Computed values

compound & space group & case & measured & method & remark & result \\
\hline
GaSe & - & ultrathin sheet & - & HSE06@PBE & - & calculated minimum direct band gap 2.889 eV \\
trigonal AlB2As2P & P3m1 & - & - & MACE-MPA-0 (machine-learned potential) & without LO-TO splitting & highest-frequency Γ mode without LO–TO splitting 569 cm⁻¹ \\
orthorhombic ordered AgNaCl1.5Br0.5 & Pmm2 & - & - & GGA-PBE & - & formation energy from the elements -1.1 eV/atom \\
ReB2-type RuB2 & - & - & RuB2 (Pmmn): volume = 8.97 Å³/atom (diffraction) & GGA-PBEsol & - & V/N 9 Å³/atom \\
tetragonal BaPbSn2O6 & I-42m & - & - & MACE-MPA-0 (machine-learned potential) & - & lowest Γ-point phonon frequency excluding acoustic modes (imaginary reported as negative) -82.13 cm⁻¹ \\
tetragonal NbWAl6 & P4/mmm & - & - & rev-vdW-DF2 & - & density of electronic states g(E) within roughly 0.2 eV on either side of the Fermi level 0.441 states/eV per atom \\
orthorhombic V2NbMoO8 & Cmmm & (100) in-plane biaxial strain of +2% & - & PET-OMat-S (machine-learned potential) & doubtful: it relaxed to a cell whose proportions differ from the given one's by over 8% & elastic strain energy 3.647 meV atom⁻¹; average in-plane normal stress (+ tensile, − compressive) 8.600 GPa \\
hexagonal close-packed Ni & - & ferromagnetic configuration & Ni (fcc, Fm-3m): ordered moment = 0.6 μB (for Ni, 0 K, neutron diffraction) & vdW-DF-cx & - & density of electronic states g(E) within roughly 0.4 eV on either side of the Fermi level 1.707 states/eV per atom; spin polarization near EF -70.42 %; max. atomic spin moment ms 0.644 Bohr magnetons \\
ordered WSe1.5S0.5 & - & ultrathin sheet, biaxially strained in plane by +1% & - & r²SCAN+rVV10 & - & hole effective mass mh* harmonically averaged over directions 0.417 mₑ; elastic strain energy 3.067 meV atom⁻¹; average in-plane stress (tensile positive) 1.608 N/m \\
orthorhombic ordered Hf0.25Zr0.5Ti0.25O2 & Cmm2 & - & - & PET-OMat-S (machine-learned potential) & - & V/N 12 Å³/atom \\
Ba2BiNbO6 & P4/mmm & at 3 GPa & - & GGA-PBE & - & V/N 16 Å³/atom \\
tetragonal YBa2NbO6 & P4/mmm & - & YBa2NbO6 (Fm-3m): density = 6.11 g/cm³ & GGA-PBE & - & density 5.904 g cm⁻³; average nearest-neighbor distance ⟨dNN⟩ 2.230 Å; a 4.272 Å; c-axis length 8.514 Å; mean distance d_avg of the 4 nearest atoms from the Y site 2.136 Å \\
rhombohedral ordered SnGe0.5Si0.5O3 & R3 & - & - & GGA-PBE & - & calculated minimum direct band gap 3.086 eV \\
TiN & - & [001], [110] shear strain component = +4.5% & - & MEAM (force field) & - & elastic strain energy 11.07 meV atom⁻¹; shear stress τ 8.262 GPa \\
tetragonal SnSeN2S & I-4m2 & - & - & GGA-PBEsol & - & V/N 15 Å³/atom \\
WAsBr & P-6m2 & - & - & rev-vdW-DF2 & - & V/N 20 Å³/atom \\
MgMo4Al & C2/m & +2.4% biaxial strain in the (001) plane, other dimensions held & - & r²SCAN & - & density of electronic states g(E) within roughly 0.2 eV on either side of the Fermi level 0.678 states/eV per atom; elastic strain energy 19.00 meV atom⁻¹; average in-plane normal stress (+ tensile, − compressive) 7.863 GPa \\
trigonal Ge5Si7 & P3m1 & - & - & TPSS & - & calculated minimum direct band gap 0.630 eV \\
trigonal ordered CdS0.5Te0.5 & P3m1 & - & - & PBE+D3 & - & V/N 30 Å³/atom \\
KMgH3 & Pm-3m & -0.75% biaxial strain in the (001) plane & - & HSEsol & - & calculated minimum direct band gap 5.881 eV \\
LaCdGa & P-6m2 & - & - & GGA-PBE & - & density of electronic states g(E) within roughly 0.2 eV on either side of the Fermi level 0.846 states/eV per atom; ⟨vF⟩ 3.718 10⁵ m/s \\
orthorhombic RuCo2PtAl4 & Cmmm & (001)-plane biaxial strain: -1.5%, cell clamped out of plane & - & SevenNet-0 (machine-learned potential) & - & elastic strain energy 8.106 meV atom⁻¹; average in-plane normal stress (+ tensile, − compressive) -7.013 GPa \\
monoclinic ordered MnSe0.5Te0.5 & P2/m & +1.5% axial strain in the [001] direction & - & rSCAN & - & max. atomic spin moment ms 4.279 Bohr magnetons \\
monoclinic InAlS3 & Cm & -2% axial strain in the [010] direction & - & PBE+D3(BJ) & - & lowest Γ-point phonon frequency excluding acoustic modes (imaginary reported as negative) 48.60 cm⁻¹; average high-frequency dielectric constant 6.815; polarization-averaged long-wavelength refractive index 2.611 \\
tetragonal ordered CuFeAs0.5Sb0.5 & P4mm & - & - & LDA & - & calculated bandgap 0.0 eV \\
WTa3O8 & Pmmm & - & - & GGA-PBE & - & calculated bandgap 0.0 eV \\
trigonal ordered W0.25Mo0.75SSe & P3m1 & (0001)-plane biaxial strain: +2%, cell clamped out of plane & - & r²SCAN+D3(BJ) & - & elastic strain energy 11.84 meV atom⁻¹; average in-plane normal stress (+ tensile, − compressive) 4.931 GPa \\
rhombohedral Zn2NCl & R3m & (0001) in-plane biaxial strain of +2% & unstrained Zn2NCl (Pna21): band gap = 3.21 eV & PBE+D3 & doubtful: the gap is so narrow that the bands may be crossed or inverted & calculated minimum direct band gap 0.066 eV \\
rhombohedral ordered LiTa0.5Nb0.5O3 & R-3 & (0001)-plane biaxial strain: +2%, cell clamped out of plane & - & GGA-PBE & - & effective mass of electrons 0.58 mₑ \\
AgNbS3 & R3 & R3 order with 50% unlike pairs & - & MACE-MPA-0 (machine-learned potential) & - & formation energy from the elements -0.5 eV/atom \\
tetragonal ordered Cd0.5Mg0.5Te & P-4m2 & - & - & PET-OMAD-S (machine-learned potential) & - & V/N 34 Å³/atom \\
orthorhombic ordered PbS0.5Se0.5 & Amm2 & - & - & rev-vdW-DF2 & - & a 4.366 Å; lattice parameter b 4.208 Å; c-axis length 11.85 Å; density 8.016 g cm⁻³; average nearest-neighbor distance ⟨dNN⟩ 2.770 Å \\